Relaxed structures from a DFT study of Au on Sc's site in Sc2O3 (Ia-3)

They can include metastable forms and reference structures, such as a clean host or a free molecule. Learned potentials proposed many of the starting structures, and made any amorphous part.

A periodic cell (AuO48Sc31, charge +1, atomic moments summing to 0.9 μB), relaxed in r2SCAN with forces of up to 0.13 eV/Å left:
80
Lattice="0 0 -9.8336 0 9.8336 0 9.8336 0 0" pbc="T T T"
O 3.595 1.378 -9.065
O 6.306 3.642 -8.902
O 1.379 6.222 -8.896
O 8.48 8.545 -8.897
O 8.904 1.401 -8.557
O 0.922 3.545 -8.553
O 5.817 6.352 -8.545
O 3.939 8.547 -8.458
O 6.227 0.943 -8.447
O 3.619 3.996 -8.449
O 8.521 5.855 -8.434
O 1.307 8.89 -8.43
Sc 4.927 2.47 -7.78
Sc 9.815 7.338 -7.705
Au 2.715 -0.001 -7.379
Sc 7.745 -0.001 -7.377
Sc 2.103 4.918 -7.376
Sc 7.004 4.919 -7.378
Sc 9.814 2.495 -7.051
Sc 4.927 7.365 -6.975
O 1.308 0.943 -6.329
O 3.94 1.283 -6.299
O 8.521 3.98 -6.322
O 3.62 5.84 -6.304
O 6.228 8.89 -6.307
O 5.817 3.483 -6.21
O 0.922 6.291 -6.2
O 8.904 8.431 -6.198
O 8.479 1.288 -5.859
O 1.379 3.612 -5.857
O 6.305 6.193 -5.851
O 3.597 8.453 -5.689
Sc 2.45 2.113 -4.893
Sc 7.373 2.799 -4.923
Sc 4.907 4.903 -4.916
Sc 9.821 4.904 -4.912
Sc 2.436 6.982 -4.892
Sc 7.385 7.713 -4.914
Sc 4.955 9.805 -4.898
Sc 9.82 9.798 -4.892
O 6.321 1.284 -3.982
O 3.517 3.616 -3.992
O 8.439 6.201 -3.975
O 1.386 8.535 -3.963
O 0.946 1.395 -3.652
O 8.885 3.514 -3.637
O 3.98 6.288 -3.615
O 5.871 8.432 -3.622
O 3.639 0.945 -3.542
O 6.203 3.972 -3.533
O 1.274 5.839 -3.512
O 8.55 8.893 -3.521
Sc 4.921 2.464 -2.81
Sc 9.831 7.362 -2.799
Sc 2.123 0.001 -2.461
Sc 7.033 0.002 -2.461
Sc 2.814 4.916 -2.461
Sc 7.714 4.916 -2.462
Sc 9.83 2.471 -2.123
Sc 4.922 7.369 -2.112
O 8.549 0.944 -1.4
O 1.274 3.993 -1.409
O 6.203 5.859 -1.389
O 3.639 8.89 -1.378
O 5.869 1.404 -1.297
O 3.979 3.544 -1.305
O 8.884 6.317 -1.285
O 0.945 8.44 -1.272
O 1.386 1.3 -0.958
O 8.438 3.632 -0.947
O 3.516 6.218 -0.93
O 6.321 8.551 -0.94
Sc 4.956 0.028 -0.023
Sc 9.82 0.035 -0.031
Sc 7.383 2.121 -0.006
Sc 2.435 2.853 -0.027
Sc 4.906 4.931 -0.005
Sc 9.821 4.929 -0.01
Sc 7.373 7.035 0
Sc 2.449 7.721 -0.031

A periodic cell (AuO48Sc31, charge -1, atomic moments summing to 0.9 μB), relaxed in r2SCAN:
80
Lattice="0 0 -9.8336 0 9.8336 0 9.8336 0 0" pbc="T T T"
Sc 4.882 0.006 -9.792
Sc 4.912 4.925 -9.829
O 3.644 1.39 -9.065
O 6.302 3.627 -8.912
O 1.384 6.213 -8.911
O 8.412 8.545 -8.919
O 8.894 1.404 -8.577
O 0.935 3.531 -8.559
O 3.979 8.297 -8.565
O 1.179 8.912 -8.598
O 8.552 5.853 -8.455
O 5.879 6.301 -8.539
O 6.22 0.926 -8.44
O 3.618 4.009 -8.45
Sc 4.872 2.412 -7.739
Sc 9.818 7.375 -7.75
Sc 7.744 0.003 -7.398
Sc 2.104 4.919 -7.392
Sc 7.027 4.902 -7.389
Au 2.523 9.216 -7.098
Sc 0.015 2.447 -7.05
Sc 4.956 7.365 -6.993
O 1.254 0.948 -6.272
O 8.567 3.977 -6.331
O 3.625 5.852 -6.314
O 6.245 8.903 -6.329
O 5.894 3.553 -6.224
O 0.922 6.292 -6.22
O 8.909 8.443 -6.216
O 4.083 1.525 -6.106
O 8.432 1.294 -5.874
O 1.405 3.621 -5.873
O 6.325 6.206 -5.854
O 3.738 8.453 -5.563
Sc 2.5 2.099 -4.952
Sc 9.832 0.008 -4.914
Sc 4.985 0.088 -4.945
Sc 7.383 2.823 -4.938
Sc 0.007 4.905 -4.936
Sc 4.922 4.9 -4.931
Sc 2.461 6.992 -4.904
Sc 7.381 7.734 -4.921
O 3.529 3.632 -3.98
O 8.444 6.202 -3.997
O 1.39 8.538 -4.003
O 6.362 1.316 -3.947
O 0.944 1.392 -3.631
O 8.896 3.532 -3.644
O 3.994 6.282 -3.623
O 5.891 8.451 -3.627
O 3.65 0.953 -3.508
O 6.211 3.987 -3.532
O 1.293 5.847 -3.534
O 8.549 8.891 -3.525
Sc 4.927 2.464 -2.798
Sc 9.832 7.372 -2.836
Sc 2.118 0.009 -2.484
Sc 2.821 4.909 -2.468
Sc 7.726 4.925 -2.469
Sc 7.016 9.826 -2.452
Sc 0.009 2.472 -2.13
Sc 4.924 7.387 -2.128
O 8.529 0.971 -1.434
O 1.287 3.989 -1.414
O 6.203 5.854 -1.401
O 3.622 8.885 -1.401
O 5.855 1.379 -1.288
O 3.992 3.551 -1.304
O 8.899 6.312 -1.305
O 0.925 8.448 -1.344
O 1.376 1.293 -0.97
O 8.435 3.636 -0.954
O 3.516 6.209 -0.956
O 6.306 8.535 -0.944
Sc 9.792 0.026 -0.074
Sc 2.438 7.722 -0.052
Sc 7.352 2.116 -0.011
Sc 2.475 2.797 -0.009
Sc 0 4.911 -0.016
Sc 7.37 7.021 -0.015

A periodic cell (AuO96Sc63), relaxed in r2SCAN:
160
Lattice="-9.8336 -9.8336 0 -9.8336 0 -9.8336 0 -9.8336 -9.8336" pbc="T T T"
O -11.219 -11.125 -18.725
O -13.806 -13.359 -18.377
O -16.043 -15.644 -18.275
Sc -12.657 -14.774 -17.212
Sc -11.942 -9.833 -17.209
Sc -14.753 -12.297 -16.862
Sc -9.865 -7.329 -16.886
O -15.784 -18.406 -16.154
O -8.599 -8.873 -16.155
O -16.041 -13.807 -16.139
O -13.462 -10.78 -16.149
O -13.848 -16.19 -16.042
O -10.782 -11.236 -16.031
O -18.279 -16.044 -15.694
O -13.36 -13.479 -15.693
O -11.219 -8.541 -15.693
Sc -12.297 -16.869 -14.755
Sc -14.756 -14.761 -14.761
Sc -19.659 -14.745 -14.749
Sc -17.2 -12.641 -14.745
Sc -12.307 -11.955 -14.75
Sc -9.862 -9.863 -14.727
Sc -7.379 -7.728 -14.748
O -13.341 -18.377 -13.797
O -16.151 -16.049 -13.824
O -11.233 -13.468 -13.813
O -8.455 -11.132 -13.826
O -13.349 -8.549 -13.827
O -10.783 -16.15 -13.462
O -15.68 -13.365 -13.457
O -13.816 -11.23 -13.466
O -8.888 -8.443 -13.485
O -10.759 -6.311 -13.467
O -13.466 -15.687 -13.365
O -18.369 -13.814 -13.353
O -11.128 -10.784 -13.359
O -6.195 -8.881 -13.387
O -8.558 -13.826 -13.343
Sc -14.742 -17.211 -12.646
Sc -9.833 -12.303 -12.643
Sc -16.846 -14.751 -12.292
Sc -11.95 -14.75 -12.292
Sc -12.634 -9.832 -12.297
Sc -7.71 -9.847 -12.315
Sc -2.801 -9.835 -12.287
Sc -11.929 -4.917 -12.292
Sc -9.832 -17.198 -11.942
Sc -14.742 -12.29 -11.939
Sc -4.902 -12.298 -11.943
Sc -9.819 -7.376 -11.949
O -11.128 -18.716 -11.225
O -8.558 -15.677 -11.24
O -13.466 -13.815 -11.221
O -16.028 -10.786 -11.199
O -6.191 -10.765 -11.242
O -11.098 -8.897 -11.24
O -8.534 -5.855 -11.23
O -10.783 -13.35 -11.123
O -18.721 -11.224 -11.1
O -8.881 -11.231 -11.135
O -13.757 -8.432 -11.149
O -3.981 -8.438 -11.118
O -5.845 -6.303 -11.127
O -10.759 -3.522 -11.117
O -11.233 -16.032 -10.772
O -16.15 -13.452 -10.76
O -6.304 -13.448 -10.765
O -13.341 -11.124 -10.788
O -3.515 -11.118 -10.757
O -8.416 -8.548 -10.797
O -11.211 -6.206 -10.779
Sc -9.861 -19.638 -9.858
Sc -7.359 -16.816 -9.86
Sc -9.839 -14.738 -9.84
Sc -4.916 -14.738 -9.84
Sc -12.297 -12.631 -9.829
Sc -17.213 -11.939 -9.837
Sc -7.367 -11.937 -9.84
Sc -14.717 -9.793 -9.839
Sc -9.816 -9.833 -9.848
Sc -4.913 -9.834 -9.832
Sc -12.265 -7.727 -9.84
Sc -2.472 -7.712 -9.835
Sc -7.366 -7.026 -9.839
Sc -9.826 -4.922 -9.835
Sc -4.922 -4.906 -9.823
Sc -12.289 -2.811 -9.832
O -15.919 -8.347 -9.209
O -8.445 -13.452 -8.901
O -11.209 -11.119 -8.902
O -6.309 -8.545 -8.894
O -13.354 -6.21 -8.909
O -3.526 -6.188 -8.892
O -8.446 -3.624 -8.89
O -8.908 -16.124 -8.55
O -10.742 -8.439 -8.553
O -0.949 -8.431 -8.553
O -13.849 -13.311 -8.544
O -5.85 -11.226 -8.547
O -8.89 -6.316 -8.548
O -11.134 -13.803 -8.439
O -15.783 -11.094 -8.431
O -8.536 -10.767 -8.448
O -13.413 -8.905 -8.443
O -3.63 -8.887 -8.436
O -6.207 -5.858 -8.445
O -11.13 -3.998 -8.438
O -8.598 -0.963 -8.43
Sc -14.754 -7.396 -7.802
Sc -9.825 -12.286 -7.731
Sc -4.919 -7.37 -7.723
Sc -9.865 -2.505 -7.698
Sc -7.728 -14.74 -7.381
Au -17.065 -9.834 -7.375
Sc -11.906 -9.833 -7.375
Sc -7.019 -9.834 -7.375
Sc -7.728 -4.927 -7.37
Sc -2.824 -4.893 -7.373
Sc -9.825 -7.381 -7.02
Sc -4.92 -2.437 -6.949
O -13.413 -10.762 -6.308
O -8.536 -8.902 -6.304
O -11.133 -5.862 -6.312
O -1.295 -5.834 -6.314
O -6.21 -4.021 -6.309
O -8.89 -13.352 -6.203
O -10.741 -11.227 -6.197
O -5.849 -8.44 -6.204
O -3.97 -6.308 -6.208
O -8.907 -3.544 -6.201
O -6.309 -11.121 -5.856
O -11.208 -8.546 -5.848
O -8.444 -6.216 -5.85
O -3.52 -3.623 -5.842
O -6.086 -1.487 -5.541
Sc -12.265 -11.939 -4.911
Sc -9.816 -9.834 -4.903
Sc -4.913 -9.833 -4.919
Sc -7.367 -7.731 -4.911
Sc -2.454 -7.022 -4.918
Sc -9.839 -4.93 -4.911
Sc -4.916 -4.929 -4.911
Sc -7.359 -2.852 -4.891
Sc -4.884 -0.04 -4.912
O -8.417 -11.119 -3.954
O -6.305 -6.219 -3.985
O -1.378 -3.627 -3.972
O -8.882 -8.437 -3.617
O -5.836 -3.573 -3.592
O -3.924 -1.401 -3.602
O -11.098 -10.769 -3.51
O -6.192 -8.901 -3.51
O -3.612 -5.859 -3.524
Sc -9.82 -12.291 -2.802
Sc -4.902 -7.37 -2.808
Sc -7.017 -4.917 -2.458
Sc -7.71 -9.821 -2.437
O -3.612 -3.976 -1.394
O -5.835 -6.26 -1.325
O -8.454 -8.536 -0.926

A periodic cell (AuO96Sc63, charge +2), relaxed in r2SCAN:
160
Lattice="-9.8336 -9.8336 0 -9.8336 0 -9.8336 0 -9.8336 -9.8336" pbc="T T T"
O -11.149 -11.12 -18.724
O -13.803 -13.354 -18.383
O -16.043 -15.698 -18.289
Sc -12.644 -14.747 -17.211
Sc -11.914 -9.833 -17.208
Sc -14.748 -12.288 -16.863
Sc -9.835 -7.331 -16.883
O -13.443 -10.775 -16.151
O -8.429 -8.898 -16.182
O -15.649 -18.382 -16.113
O -16.039 -13.811 -16.148
O -13.857 -16.182 -16.045
O -10.753 -11.236 -16.036
O -18.27 -16.053 -15.695
O -13.356 -13.477 -15.692
O -11.147 -8.546 -15.692
Sc -12.3 -16.872 -14.756
Sc -14.755 -14.743 -14.751
Sc -17.208 -12.637 -14.752
Sc -12.296 -11.952 -14.756
Sc -9.86 -14.776 -14.747
Sc -19.659 -14.745 -14.748
Sc -9.83 -9.878 -14.731
Sc -7.376 -7.707 -14.708
O -13.365 -18.4 -13.813
O -16.143 -16.046 -13.813
O -11.236 -13.466 -13.807
O -8.444 -11.143 -13.796
O -13.342 -8.545 -13.826
O -10.794 -16.158 -13.467
O -15.687 -13.361 -13.463
O -13.802 -11.228 -13.465
O -8.881 -8.44 -13.496
O -10.763 -6.31 -13.467
O -13.471 -15.7 -13.363
O -18.374 -13.814 -13.355
O -11.112 -10.77 -13.367
O -6.199 -8.894 -13.38
O -8.564 -13.833 -13.349
Sc -14.742 -17.208 -12.628
Sc -9.844 -12.304 -12.628
Sc -16.858 -14.751 -12.292
Sc -11.958 -14.751 -12.292
Sc -12.63 -9.824 -12.316
Sc -7.719 -9.848 -12.282
Sc -2.796 -9.845 -12.269
Sc -11.934 -4.917 -12.292
Sc -9.844 -17.198 -11.956
Sc -14.742 -12.295 -11.956
Sc -4.917 -12.3 -11.925
Sc -9.826 -7.372 -11.949
O -11.111 -18.731 -11.215
O -8.563 -15.67 -11.235
O -13.471 -13.804 -11.222
O -16.031 -10.774 -11.205
O -6.196 -10.768 -11.229
O -11.119 -8.89 -11.238
O -8.54 -5.856 -11.227
O -10.794 -13.344 -11.117
O -18.714 -11.228 -11.087
O -8.895 -11.228 -11.121
O -13.809 -8.425 -11.133
O -3.966 -8.441 -11.119
O -5.852 -6.308 -11.121
O -10.763 -3.523 -11.116
O -11.235 -16.035 -10.777
O -16.143 -13.456 -10.77
O -6.309 -13.464 -10.77
O -13.364 -11.102 -10.772
O -3.509 -11.123 -10.759
O -8.436 -8.548 -10.788
O -11.215 -6.205 -10.775
Sc -9.83 -19.623 -9.852
Sc -7.431 -16.804 -9.864
Sc -17.21 -11.962 -9.876
Sc -14.708 -9.803 -9.897
Sc -9.859 -14.726 -9.837
Sc -12.3 -12.63 -9.828
Sc -7.378 -11.938 -9.828
Sc -9.834 -9.834 -9.834
Sc -4.912 -9.833 -9.822
Sc -12.268 -7.718 -9.844
Sc -2.461 -7.716 -9.828
Sc -7.374 -7.031 -9.832
Sc -9.825 -4.923 -9.836
Sc -4.922 -4.925 -9.834
Sc -12.275 -2.805 -9.832
O -8.45 -13.454 -8.898
O -11.239 -11.112 -8.894
O -16.274 -8.555 -8.888
O -6.303 -8.546 -8.895
O -13.353 -6.202 -8.902
O -3.522 -6.191 -8.893
O -8.436 -3.616 -8.889
O -8.912 -16.113 -8.554
O -13.859 -13.319 -8.54
O -5.856 -11.227 -8.545
O -15.65 -11.118 -8.472
O -13.491 -8.884 -8.461
O -10.787 -8.443 -8.545
O -0.919 -8.431 -8.547
O -8.895 -6.314 -8.544
O -11.146 -13.797 -8.441
O -8.549 -10.768 -8.442
O -3.61 -8.893 -8.433
O -6.205 -5.855 -8.436
O -11.117 -3.979 -8.426
O -8.429 -0.939 -8.401
Sc -14.723 -7.332 -7.767
Sc -9.839 -12.282 -7.725
Sc -4.914 -7.379 -7.721
Sc -9.835 -2.502 -7.699
Sc -7.725 -14.732 -7.38
Au -16.801 -9.834 -7.375
Sc -11.962 -9.834 -7.375
Sc -7.026 -9.834 -7.375
Sc -7.725 -4.937 -7.371
Sc -2.811 -4.921 -7.373
Sc -9.838 -7.386 -7.025
Sc -4.889 -2.502 -6.984
O -13.49 -10.785 -6.289
O -8.549 -8.901 -6.309
O -11.145 -5.869 -6.311
O -1.282 -5.852 -6.325
O -6.21 -3.969 -6.295
O -8.895 -13.355 -6.207
O -10.786 -11.224 -6.206
O -5.854 -8.439 -6.205
O -3.969 -6.313 -6.202
O -8.912 -3.556 -6.197
O -6.303 -11.121 -5.855
O -11.238 -8.555 -5.857
O -8.45 -6.214 -5.853
O -6.441 -1.28 -5.863
O -3.519 -3.632 -5.849
Sc -12.268 -11.949 -4.908
Sc -9.833 -9.834 -4.916
Sc -4.912 -9.834 -4.928
Sc -7.378 -7.73 -4.921
Sc -2.441 -7.028 -4.918
Sc -4.913 -4.93 -4.907
Sc -7.432 -2.864 -4.887
Sc -4.875 -0.033 -4.854
O -8.436 -11.121 -3.962
O -6.309 -6.203 -3.979
O -1.382 -3.629 -3.975
O -8.896 -8.441 -3.63
O -5.867 -3.513 -3.63
O -3.976 -1.411 -3.618
O -11.119 -10.777 -3.513
O -6.197 -8.899 -3.522
O -3.619 -5.857 -3.527
Sc -9.827 -12.296 -2.802
Sc -4.917 -7.367 -2.825
Sc -7.718 -9.822 -2.468
Sc -7.023 -4.917 -2.458
O -3.62 -3.979 -1.391
O -5.865 -6.321 -1.287
O -8.443 -8.525 -0.954
Sc -4.913 -4.904 -0.009

A periodic cell (AuO96Sc63, charge -2), relaxed in r2SCAN:
160
Lattice="-9.8336 -9.8336 0 -9.8336 0 -9.8336 0 -9.8336 -9.8336" pbc="T T T"
O -11.256 -11.131 -18.738
O -13.815 -13.36 -18.381
O -16.044 -15.668 -18.267
Sc -12.654 -14.767 -17.217
Sc -11.943 -9.835 -17.216
Sc -14.745 -12.295 -16.857
Sc -9.84 -7.365 -16.865
O -13.468 -10.771 -16.151
O -13.79 -16.123 -16.05
O -16.037 -13.801 -16.144
O -8.646 -8.749 -16.081
O -10.785 -11.235 -16.049
O -15.591 -18.162 -15.939
O -18.258 -15.99 -15.685
O -13.354 -13.455 -15.694
O -11.274 -8.549 -15.699
Sc -14.705 -19.58 -14.772
Sc -12.299 -16.85 -14.761
Sc -14.751 -14.761 -14.762
Sc -19.657 -14.748 -14.754
Sc -12.289 -11.936 -14.755
Sc -14.746 -9.834 -14.75
Sc -9.803 -9.824 -14.79
Sc -7.359 -7.738 -14.807
Sc -17.201 -12.643 -14.747
O -13.314 -18.358 -13.773
O -16.143 -16.027 -13.804
O -11.24 -13.469 -13.809
O -8.455 -11.149 -13.79
O -13.365 -8.543 -13.826
O -10.789 -16.154 -13.457
O -15.679 -13.351 -13.465
O -13.816 -11.227 -13.476
O -10.76 -6.312 -13.458
O -13.462 -15.677 -13.36
O -18.375 -13.807 -13.354
O -11.121 -10.775 -13.368
O -8.888 -8.463 -13.44
O -8.56 -13.838 -13.339
O -6.195 -8.882 -13.333
Sc -14.756 -17.201 -12.643
Sc -9.849 -12.29 -12.642
Sc -16.851 -14.751 -12.3
Sc -11.944 -14.752 -12.285
Sc -12.629 -9.832 -12.301
Sc -7.72 -9.84 -12.311
Sc -2.809 -9.841 -12.287
Sc -11.936 -4.921 -12.291
Sc -4.91 -12.295 -11.958
Sc -9.836 -17.205 -11.941
Sc -14.743 -12.281 -11.937
Sc -9.816 -7.387 -11.946
O -16.038 -10.773 -11.27
O -11.136 -18.715 -11.24
O -8.55 -15.695 -11.231
O -13.466 -13.825 -11.217
O -6.201 -10.781 -11.228
O -11.1 -8.898 -11.23
O -8.537 -5.859 -11.228
O -10.78 -13.359 -11.116
O -18.727 -11.223 -11.143
O -8.896 -11.235 -11.117
O -13.77 -8.436 -11.144
O -3.991 -8.446 -11.117
O -5.846 -6.311 -11.115
O -10.765 -3.525 -11.126
O -11.234 -16.038 -10.767
O -16.149 -13.473 -10.787
O -6.306 -13.462 -10.763
O -13.306 -11.133 -10.821
O -3.528 -11.128 -10.761
O -8.425 -8.553 -10.763
O -11.215 -6.207 -10.774
Sc -9.855 -19.659 -9.859
Sc -7.355 -16.883 -9.817
Sc -9.827 -14.757 -9.835
Sc -12.301 -12.647 -9.827
Sc -17.16 -11.926 -9.817
Sc -7.373 -11.945 -9.839
Sc -14.756 -9.838 -9.805
Sc -9.826 -9.837 -9.839
Sc -4.918 -9.838 -9.838
Sc -12.293 -7.731 -9.835
Sc -2.469 -7.729 -9.838
Sc -7.37 -7.025 -9.839
Sc -14.75 -4.935 -9.828
Sc -9.826 -4.915 -9.836
Sc -4.919 -4.908 -9.82
Sc -12.293 -2.821 -9.835
O -16.004 -8.452 -9.08
O -8.442 -13.456 -8.901
O -11.218 -11.129 -8.897
O -6.314 -8.549 -8.893
O -13.357 -6.215 -8.904
O -3.528 -6.222 -8.894
O -8.431 -3.632 -8.897
O -15.473 -11.415 -8.742
O -10.749 -8.444 -8.55
O -0.959 -8.436 -8.56
O -8.899 -16.133 -8.547
O -13.768 -13.412 -8.518
O -5.855 -11.23 -8.545
O -8.894 -6.318 -8.547
O -8.636 -0.939 -8.537
O -11.107 -13.82 -8.432
O -8.539 -10.773 -8.44
O -13.425 -8.906 -8.44
O -3.639 -8.904 -8.441
O -6.207 -5.864 -8.438
O -11.123 -3.991 -8.449
Sc -9.831 -12.294 -7.728
Sc -14.802 -7.448 -7.738
Sc -4.915 -7.38 -7.727
Sc -9.836 -2.469 -7.728
Sc -7.726 -14.748 -7.379
Sc -11.925 -9.836 -7.383
Sc -7.022 -9.839 -7.375
Sc -7.739 -4.922 -7.372
Sc -2.806 -4.925 -7.367
Sc -9.832 -7.383 -7.025
Sc -4.929 -2.439 -7.032
Au -7.408 -0.91 -6.932
O -13.436 -10.766 -6.325
O -8.543 -8.906 -6.314
O -11.117 -5.863 -6.318
O -1.291 -5.84 -6.288
O -6.221 -4.014 -6.304
O -8.891 -13.337 -6.204
O -10.761 -11.229 -6.202
O -5.856 -8.443 -6.209
O -3.979 -6.319 -6.205
O -8.954 -3.599 -6.199
O -6.31 -11.121 -5.857
O -11.224 -8.546 -5.857
O -8.443 -6.228 -5.851
O -3.525 -3.631 -5.849
O -6.083 -1.436 -5.482
Sc -12.298 -11.942 -4.916
Sc -9.834 -9.835 -4.915
Sc -7.373 -7.735 -4.915
Sc -2.453 -7.026 -4.917
Sc -9.848 -4.942 -4.906
Sc -4.917 -4.919 -4.917
Sc -7.406 -2.874 -4.891
O -8.436 -11.119 -3.991
O -6.311 -6.219 -3.984
O -1.391 -3.628 -3.975
O -8.9 -8.435 -3.636
O -5.852 -3.571 -3.601
O -3.935 -1.391 -3.612
O -11.108 -10.767 -3.521
O -6.206 -8.896 -3.529
O -3.622 -5.862 -3.523
Sc -9.825 -12.287 -2.811
Sc -4.909 -7.383 -2.803
Sc -7.729 -9.835 -2.455
Sc -7.016 -4.935 -2.443
O -3.627 -3.981 -1.397
O -5.847 -6.299 -1.301
O -8.463 -8.543 -0.954

A periodic cell (AuO96Sc63, charge -1, atomic moments summing to 1 μB), relaxed in r2SCAN:
160
Lattice="-9.8336 -9.8336 0 -9.8336 0 -9.8336 0 -9.8336 -9.8336" pbc="T T T"
O -11.262 -11.126 -18.725
O -13.815 -13.356 -18.376
O -16.045 -15.645 -18.272
Sc -12.655 -14.765 -17.214
Sc -11.951 -9.833 -17.209
Sc -14.752 -12.292 -16.857
Sc -9.861 -7.344 -16.867
O -16.04 -13.803 -16.137
O -13.47 -10.774 -16.144
O -8.644 -8.817 -16.081
O -15.693 -18.249 -16.039
O -13.812 -16.148 -16.043
O -10.789 -11.229 -16.036
O -18.275 -16.017 -15.685
O -13.358 -13.464 -15.694
O -11.261 -8.54 -15.693
Sc -12.293 -16.853 -14.752
Sc -14.75 -14.755 -14.759
Sc -17.204 -12.64 -14.746
Sc -12.302 -11.945 -14.75
Sc -9.856 -9.838 -14.74
Sc -7.38 -7.721 -14.749
O -13.334 -18.365 -13.792
O -16.145 -16.034 -13.812
O -11.233 -13.465 -13.815
O -8.463 -11.128 -13.82
O -13.359 -8.548 -13.823
O -10.775 -16.143 -13.46
O -15.684 -13.358 -13.462
O -13.821 -11.228 -13.467
O -8.899 -8.446 -13.451
O -10.765 -6.311 -13.463
O -13.464 -15.682 -13.36
O -18.371 -13.81 -13.352
O -11.133 -10.783 -13.353
O -6.204 -8.878 -13.357
O -8.557 -13.822 -13.344
Sc -14.747 -17.209 -12.644
Sc -9.836 -12.296 -12.646
Sc -16.848 -14.75 -12.291
Sc -11.943 -14.75 -12.291
Sc -12.641 -9.834 -12.295
Sc -7.72 -9.841 -12.311
Sc -2.808 -9.834 -12.29
Sc -11.933 -4.916 -12.291
Sc -4.91 -12.289 -11.952
Sc -9.835 -17.205 -11.938
Sc -14.747 -12.292 -11.94
Sc -9.825 -7.38 -11.941
O -11.133 -18.717 -11.231
O -8.556 -15.68 -11.239
O -13.465 -13.82 -11.224
O -16.037 -10.79 -11.228
O -6.201 -10.767 -11.233
O -11.102 -8.904 -11.233
O -8.536 -5.859 -11.23
O -10.775 -13.355 -11.123
O -18.732 -11.223 -11.133
O -8.889 -11.233 -11.128
O -13.764 -8.442 -11.143
O -3.985 -8.441 -11.118
O -5.849 -6.309 -11.121
O -10.765 -3.522 -11.12
O -11.232 -16.035 -10.769
O -16.144 -13.467 -10.77
O -6.308 -13.449 -10.764
O -13.335 -11.136 -10.793
O -3.526 -11.119 -10.761
O -8.425 -8.552 -10.776
O -11.219 -6.209 -10.777
Sc -7.362 -16.834 -9.848
Sc -9.835 -14.745 -9.835
Sc -4.918 -14.746 -9.837
Sc -12.294 -12.646 -9.83
Sc -17.213 -11.946 -9.834
Sc -7.37 -11.937 -9.838
Sc -14.736 -9.833 -9.818
Sc -9.821 -9.837 -9.839
Sc -4.918 -9.835 -9.835
Sc -0.023 -9.83 -9.844
Sc -12.281 -7.734 -9.837
Sc -2.468 -7.722 -9.836
Sc -7.369 -7.028 -9.838
Sc -9.829 -4.925 -9.837
Sc -4.916 -4.912 -9.825
Sc -12.298 -2.813 -9.834
O -15.924 -8.362 -9.193
O -8.443 -13.453 -8.9
O -11.214 -11.127 -8.9
O -6.311 -8.547 -8.894
O -13.353 -6.208 -8.909
O -3.525 -6.203 -8.891
O -8.442 -3.651 -8.899
O -8.892 -6.324 -8.55
O -8.907 -16.125 -8.542
O -13.814 -13.353 -8.541
O -15.695 -11.249 -8.544
O -5.854 -11.226 -8.543
O -10.744 -8.441 -8.549
O -0.955 -8.437 -8.548
O -11.135 -4 -8.454
O -8.643 -1.017 -8.502
O -11.123 -13.809 -8.434
O -8.536 -10.769 -8.441
O -13.419 -8.908 -8.437
O -3.637 -8.893 -8.44
O -6.206 -5.863 -8.446
Sc -14.762 -7.402 -7.773
Sc -9.826 -12.289 -7.729
Sc -4.918 -7.374 -7.727
Sc -9.861 -2.49 -7.717
Sc -7.729 -14.742 -7.377
Au -17.031 -9.833 -7.374
Sc -11.913 -9.832 -7.375
Sc -7.019 -9.833 -7.374
Sc -7.729 -4.926 -7.375
Sc -2.821 -4.902 -7.37
Sc -9.826 -7.378 -7.021
Sc -4.929 -2.431 -6.979
O -13.419 -10.759 -6.314
O -8.536 -8.899 -6.309
O -11.122 -5.856 -6.317
O -1.3 -5.832 -6.297
O -6.213 -4.021 -6.312
O -8.893 -13.345 -6.201
O -10.744 -11.224 -6.201
O -5.852 -8.439 -6.206
O -3.979 -6.312 -6.208
O -8.906 -3.543 -6.209
O -6.311 -11.12 -5.855
O -11.213 -8.539 -5.85
O -8.442 -6.215 -5.85
O -3.519 -3.625 -5.842
O -6.09 -1.472 -5.556
Sc -9.829 -14.743 -4.913
Sc -12.281 -11.933 -4.915
Sc -14.736 -9.834 -4.933
Sc -9.821 -9.83 -4.911
Sc -4.919 -9.832 -4.915
Sc -7.37 -7.73 -4.911
Sc -2.463 -7.02 -4.915
Sc -9.834 -4.921 -4.915
Sc -4.918 -4.921 -4.914
Sc -7.363 -2.834 -4.903
O -8.427 -11.117 -3.974
O -6.309 -6.217 -3.986
O -1.386 -3.625 -3.973
O -8.889 -8.436 -3.623
O -5.841 -3.568 -3.598
O -3.93 -1.393 -3.608
O -11.101 -10.763 -3.517
O -6.203 -8.9 -3.517
O -3.62 -5.86 -3.518
Sc -9.826 -12.288 -2.81
Sc -4.91 -7.378 -2.799
Sc -7.018 -4.917 -2.458
Sc -7.72 -9.828 -2.44
O -3.621 -3.974 -1.399
O -5.841 -6.265 -1.319
O -8.461 -8.542 -0.931
